cubic strontium chloride by revTPSS -> calculated electronic band gap 5.69 eV; vs experimental value: band gap 7.5 eV
red bronze KMo3O9, cell and ions relaxed in r2SCAN+U by HISS -> calculated electronic band gap 1.33 eV
spinel manganese thiochromite by RPBE -> calculated electronic band gap 0.86 eV
pyrite-type osmium ditelluride by HSE06+D3 -> calculated electronic band gap 0.49 eV
orthorhombic LuFeO3 (Pnma, no. 62) by BEEF-vdW -> calculated electronic band gap 0.83 eV; vs experimental value: optical gap 2.06 eV (orthorhombic perovskite, powder, direct-transition Tauc fit, UV-vis absorbance)
ottemannite Sn2S3 (Pnma) by HSE06, corrected for spin-orbit coupling -> calculated electronic band gap 1.59 eV; vs experimental value: band gap 1.15 eV (powder, optical measurement)
SrBi2Nb2O9 (Cmc21), on the r2SCAN structure by B3LYP -> calculated electronic band gap 4.02 eV; vs experimental value: band gap 3.43 eV (powder, UV-visible absorption edge)
RbSb (P212121, no. 19) by r2SCAN0 -> calculated electronic band gap 1.89 eV; vs experimental value: band gap 0.88 eV
cryolite (sodium aluminum fluoride) by HSE06 -> calculated electronic band gap 9.18 eV
rock-salt NaCl (Fm-3m), on the r2SCAN structure by G0W0 from r2SCAN -> calculated electronic band gap 8.62 eV; vs experimental value: band gap 8.5 eV
wulfenite (lead(II) molybdate) by HSEsol -> calculated electronic band gap 3.73 eV
rhombohedral SbI3 (R-3) by BEEF-vdW -> calculated electronic band gap 2.23 eV; vs experimental value: band gap 2.3 eV
cubic magnesium germanide by LAK -> calculated electronic band gap 0.72 eV; vs experimental value: band gap 0.55 eV (polycrystal, thermal gap, extrapolated to 0 K)
rhombohedral antimony by r2SCAN, corrected for spin-orbit coupling -> calculated electronic band gap 0.00 eV; vs experimental value: Sb (amorphous): band gap 0.1 eV
thenardite-type silver sulphate by r2SCANh -> calculated electronic band gap 2.69 eV; vs experimental value: optical gap 3.86 eV (at room temperature, by diffuse reflectance, on a polycrystalline sample)
wurtz-stannite AgCd2GaS4 by r2SCAN0 -> calculated electronic band gap 3.22 eV; vs experimental value: optical gap 2.15 eV (orthorhombic, 300 K)
CsCl-type ammonium chloride (P-43m, no. 215) by HSE06+D3 -> calculated electronic band gap 6.61 eV
TaCl3 (C2/m) by PBE0 -> calculated electronic band gap 2.16 eV
K2CuIn3Se6 (C2/c, no. 15) by r²SCAN -> calculated electronic band gap 1.10 eV
Bi2I4O13 (P212121, no. 19), single point on the r2SCAN geometry by DD-RSH-CAM with r2SCAN's spin-orbit coupling -> calculated electronic band gap 5.14 eV
KAg2SbS3 (P-1) by r2SCAN+D3 -> calculated electronic band gap 1.95 eV
zinc indium telluride (I-4, no. 82), cell and ions relaxed in r2SCAN+rVV10 by HISS -> calculated electronic band gap 2.02 eV; vs experimental value: band gap 1.4 eV (roughly, a direct gap, at an unstated temperature, by optical absorption)
Mn2ZnAs2 (P-3m1, no. 164), single point on the r2SCAN geometry by HSE06 -> calculated electronic band gap 1.07 eV
dysprosia (Ia-3, no. 206), single point on the r2SCAN geometry by LC-ωPBE (remark: 4f levels left out) -> calculated electronic band gap 10.76 eV; vs experimental value: band gap 4.8 eV